Calculated properties

Compound & Symmetry & Case & Method & Result & measured \\
\hline
rock-salt HfC & Fm-3m & - & r2SCAN meta-GGA & phonon-limited resistivity at 300 K 13.1 μΩ cm & resistivity 40 μΩ cm (cubic, 293 K) \\
beta-strontium cyanamide & R-3m & - & DFT-LDA & volume 16.2 Å³/atom & volume 17.12 Å³/atom (293 K, diffraction) \\
InAl2P2N & P3m1 & - & DFT-LDA & formation energy -0.50 eV/atom & - \\
zinc-blende AlAs & F-43m & -1% biaxial strain in the (111) plane & DFT (PBE) & volume 23.3 Å³/atom & unstrained AlAs (F-43m): volume 22.67 Å³/atom (diffraction) \\
GeO2 & Fm-3m & - & DFT (PBEsol) & lowest optical phonon at the zone centre (negative if imaginary) 251.9 cm⁻¹ & - \\
bcc molybdenum & - & under 10 GPa & DFT (PBEsol) & density of states within about 0.2 eV of the Fermi level 0.611 states/eV per atom; mean Fermi velocity 8.240 10⁵ m/s; Drude plasma energy (mean over directions) 9.212 eV; resistivity times mean free path, ρλ (mean over directions) 5.577 10⁻¹⁶ Ω m² & Mo (Im-3m): product of resistivity and mean free path 6.2 10⁻¹⁶ Ω m² (film, 295 K, by Fuchs' model, Fuchs-Sondheimer fit of resistivity against thickness); Mo (Im-3m) at ambient pressure: plasma energy 7.5 eV \\
copper scandium oxide & R-3m & using the CuGaO2 cell parameters & BLYP & bulk modulus 191 GPa & - \\
rock-salt BaTe & Fm-3m & - & DFT (PBEsol) & theoretical smallest direct gap 1.812 eV & - \\